RbMgCrI6 [P312, #149] was studied in PET-OMat-S (machine-learned potential), where its volume equals 43.6 A^3/atom.
Within PBEsol, HfIrAu [Cmcm, #63] is found to have a bulk modulus B of 204 GPa.
Within optB88-vdW, Mg2Sc2Pd3Pt9 [Cm, #8] (Cm atomic arrangement with 33% mixed pairs) is found to have a DOS near E_F (about ±0.4 eV) of 0.771 states/eV per atom.
Within PBEsol+SOC, MnTiZr6 [P-6m2, #187] is found to have a magnetic moment of 0.51 μ_B/atom.
Pt3AuZn4 [P4/mmm] was studied in r²SCAN, where its lattice constant a equals 2.872 Å, its lattice parameter c equals 14.15 Å, its calculated density equals 14.86 g/cc, its mean distance to the closest neighbouring atom equals 2.669 Å, its distance from zinc to the closest atom in its first coordination shell equals 2.644 Å and its maximum first-shell Zn–neighbour separation r_max equals 2.872 Å.
Fe5Ir4 [I4/mmm, #139] (sheared by +3.6% between the [110] and [001] axes) was studied in mBEEF (remark: not the ground state), where its DOS near E_F (about ±0.2 eV) equals 0.961 states/eV per atom, its electron spin polarization in an energy window around E_F equals -3.55 % and its maximum site-projected spin moment equals 2.768 μB.
Ge3Si2C [P3m1, #156] (sheared by +3% between the [11-20] and [0001] axes) was studied in r²SCAN, where its mean distance to the closest neighbouring atom equals 2.188 Å, its distance from carbon to the closest atom in its first coordination shell equals 2.004 Å and its maximum first-shell C–neighbour separation r_max equals 2.219 Å.
Within AM05, SrZrBiSbO8 [Cm, #8] is found to have an effective mass of electrons of 0.31 m_0.
full-Heusler MnCo2Al ((110) plane strained biaxially by +1.6%) was studied in v2-sregTM, where its magnetic moment equals 1.00 μ_B/atom. Experiment gives MnCo2Al (Fm-3m) a net moment of 1 μB/atom (at 4.2 K, by magnetometry, on a polycrystal).
Within HSE06, Zr2CoAs2 [P63/mmc, #194] is found to have a DOS near E_F (about ±0.2 eV) of 0.155 states/eV per atom, a VRH shear modulus G of 83.03 GPa, a Young's modulus E in the Hill approximation of 209.7 GPa, a C11 of 262.7 GPa, a C12 of 113.1 GPa and a C13 of 102.3 GPa.
BeAg2SiS4 [P1, #1] was studied in PBEsol, where its volume equals 18.6 A^3/atom.
Au9AgIn2 [I4/mmm, #139] (I4/mmm atomic arrangement with 67% mixed pairs) was studied in r²SCAN, where its calculated density equals 16.12 g/cc, its mean distance to the closest neighbouring atom equals 2.932 Å, its lattice constant a equals 5.871 Å and its lattice parameter c equals 25.23 Å.
Ga5AlAs4Sb2 [P3m1, #156] ((0001) plane strained biaxially by +1.2%) was studied in PBEsol, where its volume equals 25.2 A^3/atom.
Within PBEsol, uranium diantimonide (USb2) [P4/nmm, #129] (uniaxially strained by +0.5% along [110]) is found to have a DOS near E_F (about ±0.4 eV) of 2.171 states/eV per atom, a maximum site-projected spin moment of 1.773 μB, an E(ε) − E(0) of 0.350 meV per atom and a uniaxial normal stress (compression negative) of 0.834 GPa. As measured, unstrained USb2 (P4/nmm) has an ordered moment of 1.88 μB (for U).
molybdenum trifluoride (MoF3) [Pm-3m, #221] was studied in PBEsol, where its calculated bandgap equals 0.21 eV.
CoAgNi6 [P2/m, #10] was studied in HSE06 (remark: doubtful: the cell isn't fully relaxed), where its formation energy per atom equals 0.02 eV per atom.